Calculated properties

Calculations on tetragonal WO3 [P4/nmm] with PET-OMAD-S (machine-learned potential) yield a mean atomic volume of 13.9 Å^3/atom. Measurements on WO3 (P4/nmm) find a volume of 13.83 Å³/atom (diffraction).

Calculations on SeICl [P1] with HSE06+D3(BJ) yield a mean atomic volume of 34.0 Å^3/atom.